First-principles data

NaSe2F2 (C2/m) / HSE06 / calculated energy band gap: 0.0 eV
SnHg2GeAs4 (I-42m) / HSE12s / mean atomic volume: 27 Å³/atom
VRb3Se4 (I-43m) / PBEsol / mean atomic volume: 34 Å³/atom
fluorite CdF2, -1.5% [111] uniaxial strain / PBEsol / frequency of the lowest Γ-point optical mode (negative values denote imaginary frequencies): 212.6 cm-1
Ni3ScMg2 (P4/mmm) / HSE06 / bulk elastic modulus: 98 GPa
YLa (P4/mmm) / PBEsol / bulk elastic modulus: 34 GPa
GaB4As4Sb (I-4) / r2SCAN / mean atomic volume: 16 Å³/atom
Ru2ZrHfSb2 (P-4m2) / HSEsol / bulk elastic modulus: 165 GPa
NiO2F2 (P-1), +1.2% [010] uniaxial strain / r2SCAN+rVV10 / longest center-to-vertex distance in the F coordination polyhedron: 1.952 Å / ⟨ε⊥⟩: -0.296 %
MoTiZrN3 (P312) / PBEsol / intrinsic resistivity at 300 K: 42 μΩ-cm
CaBa (R-3m) / PBEsol / near-Fermi-level density of states (DOS, window half-width ≈ 0.2 eV): 1.417 states/eV per atom / ⟨vF⟩: 2.814 10⁵ m/s / unscreened plasma energy averaged over polarisation directions: 2.763 eV / Drude plasma frequency for light polarized in the basal plane: 2.840 eV / Drude plasma energy ħω_p along the c axis: 2.602 eV / directionally averaged resistivity–mean free path product: 22.17 10⁻¹⁶ Ω m²
CaSrSe4 (P2/c) / LDA (remark: doubtful: this method may have relaxed the cell to another structure than the given one) / E_form: -1.3 eV/atom
YZn2 (P6/mmm) / r2SCAN / near-Fermi-level density of states (DOS, window half-width ≈ 0.2 eV): 0.608 states/eV per atom / ⟨vF⟩: 5.405 10⁵ m/s / unscreened plasma energy averaged over polarisation directions: 5.460 eV / Drude plasma frequency for light polarized in the basal plane: 4.772 eV / Drude plasma energy ħω_p along the c axis: 6.627 eV / directionally averaged resistivity–mean free path product: 11.07 10⁻¹⁶ Ω m²
YCaTeSe (R3m) / r2SCAN / product of resistivity and electron mean free path in the ab plane: 18.01 10⁻¹⁶ Ω m² / ρλ product along [001]: 31.52 10⁻¹⁶ Ω m²
SnCd3SeTe3 (P4/mmm) / HSEsol / near-Fermi-level density of states (DOS, window half-width ≈ 0.2 eV): 0.178 states/eV per atom
MgCdO2 (I-42d), at 12 GPa / evGW0@r2SCAN / calculated energy band gap: 3.3 eV
AlGaS2Se (Cm), -2.4% [010] uniaxial strain / r2SCAN / ΔE vs. the undeformed cell: 4.530 meV per atom / σ_uniaxial (tensile > 0): -2.594 GPa
Ga3AlP2Sb2 (C2), biaxially strained by -3% in the (100) plane / r2SCAN (remark: without LO-TO splitting) / highest-frequency Γ mode without LO–TO splitting: 441 cm-1
Ni4Ru3Co (P4/mmm) / PBEsol+DMFT / largest long-lived d-shell local moment in the paramagnetic state: 1.116 μB / maximum instantaneous local moment of a d shell: 1.679 μB / mass enhancement factor: 2.013
Ga2Cd2AuAgTe6 (P1) / r2SCAN / mean separation ⟨d⟩ between gold and its 4 closest neighbors: 2.743 Å
SnCa2GeSe4 (P2/m), biaxially strained by -1.5% in the (001) plane / PBEsol / frequency of the lowest Γ-point optical mode (negative values denote imaginary frequencies): 48.80 cm-1
CoN (F-43m), -1.5% uniaxial strain along [110] / LDA / frequency of the lowest Γ-point optical mode (negative values denote imaginary frequencies): 661.8 cm-1
ZrLa4 (R-3m), under 2 GPa / PBEsol (remark: without LO-TO splitting) / highest-frequency Γ mode without LO–TO splitting: 131 cm-1
LuY2LaO6 (P3m1) / PBEsol / calculated smallest valence-to-conduction band gap at the same k-point: 4.110 eV
InZnLu2 (P4/mmm) / PET-OMAD-S (machine-learned potential) / highest zone-center phonon frequency of the computed cell: 143.7 cm-1
Al4Ga2NiY (P4/mmm) / r2SCAN / near-Fermi-level density of states (DOS, window half-width ≈ 0.2 eV): 0.174 states/eV per atom
phi-AgIn2 (I4/mcm), -1.5% biaxial strain in the (110) plane / HSE06 (remark: without LO-TO splitting) / highest-frequency Γ mode without LO–TO splitting: 188 cm-1
VNbTaN3 (P-6) / HSE06 / near-Fermi-level density of states (DOS, window half-width ≈ 0.2 eV): 0.144 states/eV per atom
K2PI5 (I4mm) / SevenNet-l3i5 (machine-learned potential) / E_form: -0.9 eV/atom
ZnCdSSe (Cm) / optB86b-vdW / calculated energy band gap: 1.0 eV [expt.: Cd0.5Zn0.5S0.5Se0.5 (wurtzite, P63mc): band gap = 2.45 eV (film, 300 K, optical transmission)]
B2CSe (I-42d), under 5 GPa / mTASK / calculated energy band gap: 1.5 eV
TaNb3C2Sb2 (P3m1) / PET-OMat-S (machine-learned potential) / mean atomic volume: 16 Å³/atom